First-principles data

Calculations on TaVZr2Se8 (P-1) with r2SCAN+rVV10 yield a calculated density of 6.058 g/cc, an average nearest-neighbor distance ⟨d$_{NN}$⟩ of 2.595 Å, a unit-cell edge length a of 7.134 Å, a unit-cell edge length b of 7.188 Å, a c lattice constant of 7.323 Å and an average Zr-site bond length (6 nearest neighbors) of 2.672 Å.
With HSE06+D3, we obtain for CSe$_2$ (No. 136) (external pressure of 2 GPa) a lowest ω$_{opt}$(Γ) (< 0 if imaginary) of 39.44 1/cm.
Calculations on Fe7Pt3PdNi3 (P4mm) (on the lattice of Fe7Co3PdNi3) with PET-OMat-S (machine-learned potential) yield a G$_{VRH}$ of 111.3 GPa, a polycrystalline Young's modulus (Hill) of 296.8 GPa, an elastic stiffness coefficient c$_{11}$ of 403.9 GPa, an elastic stiffness coefficient c$_{12}$ of 183.8 GPa, an elastic stiffness coefficient c$_{13}$ of 287.2 GPa and an elastic stiffness coefficient c$_{33}$ of 398.8 GPa.
With vdW-DF-C09, we obtain for Na$_2$H$_{16}$SO$_{12}$ (No. 2) ((001) biaxial strain, ε = +0.75%) a calculated band gap of 5.26 eV.
Calculations on Hf$_2$TaMn$_3$ (No. 166) with optPBE-vdW yield a density of states within about 0.2 eV of the Fermi energy of 0.900 states/eV per atom, a spin polarization near E$_F$ of 32.91 % and a maximum local spin moment of 0.982 μB.
With HSE06+D3(BJ), we obtain for Nb$_2$Pt$_3$S$_4$Se$_6$ (No. 156) (remark: doubtful: it includes the strain energy of another functional's geometry) a heat of formation of -0.66 eV/atom.
With vdW-DF-C09, we obtain for CsSnSb (No. 186) a calculated band gap of 0.36 eV.
Calculations on Cr8Ir (I4/mmm) with rSCAN (remark: doubtful: it includes the strain energy of another functional's geometry) yield a heat of formation of 0.25 eV/atom.
With DFT-PBEsol, we obtain for CoAg$_4$Al$_3$ (No. 160) (ferromagnetic (0001) planes stacked antiferromagnetically) a volume per atom of 15.2 Å3/atom.
Calculations on C$_5$H$_{13}$N$_3$O$_3$ (No. 2) ((001) biaxial strain, ε = -1%) with rVV10 (remark: doubtful: the cell isn't fully relaxed) yield a hole effective mass (harmonic mean over directions) of 7.947 mₑ, an elastic strain energy of 0.282 meV per atom and an average in-plane normal stress (+ tensile, − compressive) of -0.467 GPa.
Calculations on TaSiC$_2$ (No. 115) with MS2 (remark: doubtful: it includes the strain energy of another functional's geometry) yield a heat of formation of 0.31 eV/atom.
Calculations on Hf2W2SSe7 (P3m1) with r2SCAN+rVV10 yield a density of states within about 0.4 eV of the Fermi energy of 0.316 states/eV per atom.
With DFT (r2SCAN), we obtain for a sheet of ScSb$_3$Se$_4$Te$_2$ (remark: doubtful) a VBM depth below vacuum of 5.86 eV.
With DFT-PBEsol, we obtain for NbPdSi (Pnma) (+2% uniaxial strain along [100], other dimensions held) a density of states within about 0.4 eV of the Fermi energy of 0.566 states/eV per atom, an elastic strain energy of 5.499 meV per atom and a tension-positive uniaxial stress of 5.803 GPa.
With DFT (r2SCAN), we obtain for Pt$_4$Co$_4$Ga (No. 139) a magnetization M of 0.96 μB/atom.
With EAM (force field), we obtain for Ag$_4$Ni$_5$ (No. 139) a volume per atom of 14.0 Å3/atom.
Experiment gives HfS2 (P-3m1) a band gap of 2.06 eV (an indirect gap, at 20 K, by optical transmittance and thermoreflectance, on a single crystal). With DD-RSH-CAM, we obtain for HfS2 (Pca21) a calculated band gap of 1.84 eV.
With DFT-PBEsol, we obtain for Ag$_4$In$_3$ (No. 139) a heat of formation of -0.03 eV/atom.
Calculations on W4Mn3 (R-3m) with DFT (r2SCAN) (remark: doubtful) yield a density of states within about 0.2 eV of the Fermi energy of 0.677 states/eV per atom, a spin polarization near E$_F$ of -12.30 % and a maximum local spin moment of 3.311 μB.
With PET-OMAD-S+D3(BJ) (machine-learned potential), we obtain for Li$_5$NI$_2$ (No. 71) a volume per atom of 18.4 Å3/atom.
With mBJ, we obtain for HfZr$_3$O$_8$ (No. 115) an electron effective mass m* of 1.17 mₑ.
With rev-vdW-DF2, we obtain for W2TiMoSe8 (Pmm2) a density of states within about 0.4 eV of the Fermi energy of 0.359 states/eV per atom.
With hybrid DFT (HSE06), we obtain for Ga$_4$AlAsSb$_4$ (No. 44) a calculated band gap of 0.92 eV.
With MACE-MPA-0 (machine-learned potential), we obtain for Ca3TaO6 (C2/m) (+1.5% biaxial strain in the (100) plane) a volume per atom of 14.3 Å3/atom.